We ran PET-OMat-S (machine-learned potential) on CoInSn (F-43m) and found that its longitudinal acoustic velocity (polycrystalline average) is 4.073 km s⁻¹, its isotropic aggregate V_S is 2.069 km s⁻¹ and its Debye temperature from elastic constants is 254.7 K.

When KTlBr2 (R-3m) is calculated with r2SCAN meta-GGA, the hole effective mass m_h* harmonically averaged over directions is 1.096 m0, the Voigt–Reuss–Hill shear modulus is 7.58 GPa, the Hill-averaged Young's modulus is 19.91 GPa, the c11 is 27.18 GPa and the c12 is 10.24 GPa.

We ran sX-LDA on Cd4Te2SSe (Cm) and found that its CBM effective mass is 0.10 m0.

We ran PET-OMat-S (machine-learned potential) on CoNi3Cu2 (P3m1) and found that its c44 is 63.99 GPa, its isotropic Poisson ratio (VRH) is 0.308, its longitudinal acoustic velocity (polycrystalline average) is 5.619 km s⁻¹, its isotropic aggregate V_S is 2.957 km s⁻¹ and its Debye temperature from elastic constants is 441.7 K.

We ran r2SCAN meta-GGA on PuGe3 (P4/mmm) and found that its DOS within ~0.4 eV of E_F is 0.972 states/eV per atom and its max. atomic spin moment m_s is 5.087 μ_B.

We ran HSE06+D3(BJ) on R-Nb2O5 (remark: doubtful) and found that its hole effective mass m_h* harmonically averaged over directions is 1.836 m0.

We ran MACE-MPA-0 (machine-learned potential) on UPd2Si2 (I4/mmm) (+2.4% biaxial strain in the (001) plane) and found that its V/N is 17.5 Å³/atom. In experiments on unstrained UPd2Si2 (I4/mmm), the volume is 17.67 Å³/atom (diffraction).

We ran MACE-MPA-0 (machine-learned potential) on CoPtF6 (P-31c) and found that its bulk modulus is 47 GPa.

We ran PET-OMat-S (machine-learned potential) on ScRhAuSn (I-4m2) (remark: without LO-TO splitting) and found that its highest Γ-point phonon frequency is 214 cm^-1.

We ran MACE-MPA-0 (machine-learned potential) on InBiS2 (C2/c) and found that its enthalpy of formation is -0.36 eV atom⁻¹.

We ran MACE-MPA-0+D3(BJ) (machine-learned potential) on BiSbOS2 (P4/nmm) and found that its enthalpy of formation is -0.82 eV atom⁻¹.

We ran BLYP on MoSe2 (Pa-3) and found that its DOS within ~0.4 eV of E_F is 0.612 states/eV per atom, its spin polarisation in the vicinity of the Fermi level is -11.55 % and its max. atomic spin moment m_s is 1.764 μ_B.

When chalcopyrite CdSnP2 (I-42d) is calculated with DFT (PBEsol), the V/N is 25.1 Å³/atom.

When Nb7Ni (Im-3m) is calculated with BEEF-vdW, the V/N is 17.3 Å³/atom.

When PdAg2Te (Cmcm) is calculated with DFT (PBEsol), the computed band gap is 0.00 eV.

When TiNbCo2Cu (P42/mnm) is calculated with optPBE-vdW (remark: doubtful: it includes the strain energy of another functional's geometry), the E − E(Pmc21 ordering) is -0.495 meV per atom.